compound & symmetry & case & functional & remark & result & experiment \\
\hline
Cu$_{4}$AgAl & No. 12 & - & PBEsol & - & Debye temperature from elastic constants 318.2 K & - \\
VTi$_{2}$Pt$_{2}$S$_{10}$ & No. 164 & same cell size and shape as VSn$_{2}$Pt$_{2}$S$_{10}$ & LDA & - & largest single-site spin moment (m$_{max}$) 1.228 μB & - \\
TaTi$_{2}$Se$_{4}$Te$_{2}$ & No. 156 & - & rMS-RPBEl & doubtful: the average over energy may be far from the value at the Fermi level itself, and can even change the other way & density of states within about 0.2 eV of the Fermi energy 0.691 states/eV per atom & - \\
Ba2MgAs2 & Ibam & - & r2SCAN & - & hole effective mass (harmonic mean over directions) 0.405 m_0 & - \\
α-PbO2-type tin dioxide & No. 60 & +2.4% uniaxial deformation along [001], cell otherwise fixed & TASK & - & theoretical energy gap 2.65 eV & SnO2 (Pbcn): band gap 3.74 eV (film, optical transmission) \\
SrRuFeO$_{6}$ & No. 163 & (0001) in-plane biaxial strain of -1.5% & HSE06 & - & ε$_{⊥}$ (normal to the (0001) plane) 1.487 % & - \\
SrPd$_{2}$B$_{2}$ & No. 70 & - & PBEsol & - & density of states within about 0.2 eV of the Fermi energy 0.442 states/eV per atom & - \\
LaNi$_{2}$In & No. 194 & - & SevenNet-l3i5 (machine-learned potential) & - & enthalpy of formation -0.38 eV/atom & - \\
Mg2SiO4 & P-3m1 & -2.25% uniaxial strain along [1-100], other dimensions held & HSE06 & - & strong-absorption onset (α = 10 μm⁻¹) 7.884 eV; optical reflectivity at a wavelength of 589 nm 5.426 %; refractive index n (λ = 589 nm) 1.607; k at 589 nm 0.000; refractive index n (λ = 193 nm) 1.757; k at 193 nm 0.000 & unstrained Mg2SiO4 (forsterite): refractive index 1.67 (at 589 nm, single value for birefringent crystal) \\
CsRb3Gd4S8 & R-3m & - & PBEsol & - & enthalpy of formation -1.90 eV/atom & - \\
Co$_{2}$Ni$_{2}$AgAl$_{5}$ & No. 10 & at 6 gigapascals & PBEsol+DMFT & - & theoretical energy gap 0.00 eV & - \\
Cr$_{3}$Co$_{7}$ & No. 12 & - & r2SCAN & doubtful: a missing or small moment may come from starting with too little spin, or none & density of states within about 0.2 eV of the Fermi energy 1.194 states/eV per atom & - \\